Calculated properties

Task: estimate the PET-OMAD-S (machine-learned potential) result for GeSi11 in Pmm2.
Answer: elastic Debye temperature 528.9 K

Task: estimate the SevenNet-0 (machine-learned potential) result for Sr2PbTiO6 in P4mm (remark: doubtful: it relaxed to a cell whose proportions differ from the given one's by over 8%).
Answer: elastic Debye temperature 323.9 K

Q: What does PET-OMat-S (machine-learned potential) give for Sn2GeSi5 in Cmm2?
A: The elastic Debye temperature is 371.9 K.

Task: estimate the DFT (PBEsol) result for Sr3SeTe2 in P-6m2.
Answer: elastic Debye temperature 214.8 K

Q: What does DFT (PBE) give for zinc germanium dinitride in R-3m?
A: The elastic Debye temperature is 534.4 K.

Task: estimate the DFT (PBEsol) result for CrSi2 in I4/mmm.
Answer: elastic Debye temperature 858.3 K
Measurements on CrSi2 (P6222) find a Debye temperature of 793 K (single crystal, from elastic constants, from the single-crystal elastic constants of Nakamura).

Task: estimate the r2SCAN meta-GGA result for ZrNbCN in P4/mmm.
Answer: elastic Debye temperature 709.9 K

Task: estimate the DFT (PBEsol) result for MgZnSe2 in R3m.
Answer: elastic Debye temperature 250.7 K

Task: estimate the EAM (force field) result for 4H-metallic silver (initial symmetry P63/mmc).
Answer: elastic Debye temperature 219.7 K
In the lab, Ag (phase not stated) shows a Debye temperature of 215 K (35 to 873 K, calorimetric, mean value fitted over temperature range).

Task: estimate the DFT (PBEsol) result for Ga4As3Sb in Amm2 (remark: doubtful).
Answer: elastic Debye temperature 303.1 K

Q: What does r2SCAN meta-GGA give for cubic molybdic anhydride (using the ReO3 cell parameters)?
A: The elastic Debye temperature is 743.1 K.
Measurements on unstrained MoO3 (Pnma) find a Debye temperature of 340 K (calorimetric, specific heat).

Q: What does MACE-MPA-0 (machine-learned potential) give for LuVIn in Fmm2?
A: The elastic Debye temperature is 210.8 K.

Q: What does PBE+D3 give for Ga3P2Sb in I-4m2?
A: The elastic Debye temperature is 337.7 K.

Q: What does MACE-MPA-0 (machine-learned potential) give for CrHfCN in Cm?
A: The elastic Debye temperature is 519.8 K.

Task: estimate the DFT (PBEsol) result for GaAlSb2 in P-4m2.
Answer: elastic Debye temperature 268.0 K

Task: estimate the PET-MAD-S 1.6 (machine-learned potential) result for In2Ga5As7 in P1.
Answer: elastic Debye temperature 293.9 K